First-principles data

[SevenNet-0 (machine-learned potential)] FeZr₂Hf₄As₂ (Amm2, No. 38): atomic volume = 19.1 Å³/atom
[DFT-r2SCAN] Al₄SiC₄ (P6₃mc, No. 186): atomic volume = 11.2 Å³/atom [measured: volume = 11.20 Å³/atom (298 K, diffraction)]
[DFT-r2SCAN] zircon-type ScPO4 (I41/amd), +1.6% uniaxial strain along [100]: atomic volume = 10.6 Å³/atom [measured: unstrained ScPO4 (I41/amd): volume = 10.43 Å³/atom (diffraction)]
[r2SCANh] BiAgS (P1, No. 1), at 4 GPa: atomic volume = 23.9 Å³/atom
[DFT-HSE06] Al₄AgGdGe₂ (R3̄m, No. 166): atomic volume = 20.1 Å³/atom
[PET-MAD-S 1.6 (machine-learned potential)] β-cesium lead bromide, -3% uniaxial strain along [001]: atomic volume = 40.2 Å³/atom [measured: unstrained CsPbBr3 (Pnma): volume = 39.66 Å³/atom (293 K, diffraction)]
[DFT-r2SCAN] Ru₂ScKO₆ (P4/mmm, No. 123), at 6 GPa: atomic volume = 11.2 Å³/atom
[r2SCAN+rVV10] palladosilicide (palladium silicide), -1% biaxial strain in the (10-10) plane: atomic volume = 13.9 Å³/atom [measured: unstrained Pd2Si (P-62m): volume = 13.94 Å³/atom (diffraction)]
[MACE-MPA-0 (machine-learned potential)] YK₂AsO₄ (P2/m, No. 10): atomic volume = 15.6 Å³/atom
[r2SCAN+D3(BJ)] Cd₅ZrSc₄ (P4/mmm, No. 123): atomic volume = 21.3 Å³/atom
[SevenNet-l3i5 (machine-learned potential)] Si2SO3 (C2), C2 order with 38% unlike pairs: atomic volume = 16.6 Å³/atom
[DFT-r2SCAN] PdMn (P4/mmm, No. 123) (remark: not the ground state; doubtful: it relaxed to a cell whose proportions differ from the given one's by over 8%): atomic volume = 15.0 Å³/atom [measured: volume = 14.84 Å³/atom (diffraction)]
[rVV10] C₆H₈O₅ (P2/c, No. 13), at 4 GPa: atomic volume = 7.3 Å³/atom [measured: C6H8O5 (P2/c) at ambient pressure: volume = 8.54 Å³/atom (203 K, diffraction)]
[rVV10] C₃H₇NO₂Se (P2₁2₁2₁, No. 19): atomic volume = 9.7 Å³/atom
[DFT-PBEsol] ordered Ti₄Sn₀.₅Ge₀.₅N₂O (Imm2, No. 44), -1.2% biaxial strain in the (001) plane: atomic volume = 11.2 Å³/atom
[DFT-r2SCAN] Zn2Sb2O7 (C2/m): atomic volume = 14.2 Å³/atom